Computed values

Calculations on MoFr2OI5 (space group I4mm) with PBEsol+SOC (remark: not the ground state) yield a net magnetization of 0.11 μ_B/atom.
With LDA+SOC, we obtain for SrMgMnPt2 (space group I-4m2) (remark: not the ground state) a net magnetization of 0.84 μ_B/atom.
Calculations on Mn5CoPt2 (space group I4/mmm) with MGGAC yield a net magnetization of 2.58 μ_B/atom.
Calculations on Al2Ru7 (space group P-3m1) (at the lattice parameters of Fe7Al2) with DFT-HSE06 yield a net magnetization of 0.29 μ_B/atom.
With DFT-PBEsol, we obtain for cubic FeSrO3 (under biaxial strain of -3% in the (110) plane) a net magnetization of 0.68 μ_B/atom. As measured, unstrained FeSrO3 (Pm-3m) has a saturation moment per atom of 0.7 μB (in a saturating field, 4 K, pulsed-field magnetization along [111]).
Calculations on Mg3Y2Mn (space group P4/mmm) with DFT-PBEsol yield a net magnetization of 0.55 μ_B/atom.
Calculations on Au2Ni4MnMgN2 (space group I4/mmm) (under biaxial strain of -3% in the (100) plane) with vdW-DF-cx (remark: not the ground state) yield a net magnetization of 0.35 μ_B/atom.
Calculations on hexagonal SnFe3 (uniaxial ε_[1-100] = +1%, ε⊥ = 0) with DFT-HSE06 yield a net magnetization of 2.18 μ_B/atom. Experimentally, SnFe3 (P63/mmc) has a net moment of 1.7 μB/atom (at 2 K, by SQUID magnetometry, on a single crystal).
With DFT-r2SCAN, we obtain for NiSnO3 (space group R3c) (remark: not the ground state) a net magnetization of 0.40 μ_B/atom.
With PBEsol+SOC, we obtain for Co2PrB2 (space group I4/mmm) a net magnetization of 0.36 μ_B/atom. Measurements on it find a saturation moment per atom of 0.6 μB.
With r2SCAN+rVV10, we obtain for CoRhMnSi (space group F-43m) a net magnetization of 1.25 μ_B/atom.
Calculations on TiMnF6 (space group Fm-3m) (uniaxial ε_[111] = +2%, ε⊥ = 0) with DFT-PBEsol yield a net magnetization of 0.62 μ_B/atom.
Calculations on CoRhIn2O8 (space group P-1) with DFT-r2SCAN yield a net magnetization of 0.33 μ_B/atom.
With AM05, we obtain for Ni2CoFe3 (space group Pmmm) a net magnetization of 1.72 μ_B/atom.
With DFT-HSE06, we obtain for full-Heusler GaMnCo2 (under biaxial strain of -2% in the (111) plane) a net magnetization of 1.84 μ_B/atom. As measured, unstrained GaMnCo2 (L21 full Heusler (Cu2MnAl type), Fm-3m) has a saturation moment per atom of 1.012 μB (magnetometry).
Calculations on ordered AgFeSe0.5Te1.5 (space group C2) with DFT-r2SCAN (remark: not the ground state) yield a net magnetization of 1.08 μ_B/atom.
Calculations on InNi4Gd (space group F-43m) with PBEsol+SOC yield a net magnetization of 1.15 μ_B/atom. Experimentally, it has a saturation moment per atom of 1.15 μB (powder, 2 K, SQUID magnetometry).
With DFT (LDA), we obtain for FeSb2 (space group I4/mcm) a net magnetization of 0.72 μ_B/atom.
Calculations on RuCeBa2O6 (space group Fm-3m) with rev-vdW-DF2+SOC yield a net magnetization of 0.20 μ_B/atom.
Calculations on IrDySi3 (space group I4mm) with HSE12s yield a net magnetization of 0.99 μ_B/atom.
Calculations on PdFe2 (space group Cmmm) with PBEsol+SOC yield a net magnetization of 1.92 μ_B/atom.
With PBEsol+U, we obtain for MnCuGdGe2 (space group I-4m2) a net magnetization of 2.05 μ_B/atom.
Calculations on Co2FeIr6Zr3 (space group C2/m) with DFT-r2SCAN (remark: not the ground state; doubtful: it relaxed to a cell whose proportions differ from the given one's by over 8%) yield a net magnetization of 0.70 μ_B/atom.
Calculations on Sr2MnO3 (space group C2/m) with DFT-PBEsol yield a net magnetization of 0.53 μ_B/atom.